First-principles data

* CrCo₂Al (Fm3̄m): optB88-vdW volume 11.5 Å³ per atom
* MgAsTe (Pmn2₁): GGA-PBEsol volume 24.5 Å³ per atom
* ordered Ta₀.₅Nb₀.₅GeSi (Amm2): r2SCAN+SOC volume 15.4 Å³ per atom
* NaCl-type GaN, +2% uniaxial strain along [001]: PET-OMAD-S (machine-learned potential) volume 9.5 Å³ per atom [observed: unstrained GaN (P63mc): volume 11.52 Å³/atom (diffraction)]
* CsCdTlCl₆ (P312), +0.75% biaxial strain in the (0001) plane: MACE-MPA-0 (machine-learned potential) volume 37.4 Å³ per atom
* ordered Mg₀.₅Cd₀.₅RhN (P4/mmm): GGA-PBEsol volume 13.3 Å³ per atom
* LaMn₂Ge₂N (Cmmm), +2% biaxial strain in the (001) plane: GGA-PBEsol volume 15.1 Å³ per atom
* TlBiF₄ (P4/mmm): r²SCAN volume 17.6 Å³ per atom
* WPd₃Cu₂ (P4/mmm): MS-PBEl volume 13.7 Å³ per atom
* BaCdF₄ (Cmc2₁): SevenNet-l3i5 (machine-learned potential) volume 18.1 Å³ per atom
* ordered Al₀.₆In₀.₄As (Imm2): TM volume 24.6 Å³ per atom
* Cu₃Rh₄Ge₂ (P3̄m1): HSE volume 13.0 Å³ per atom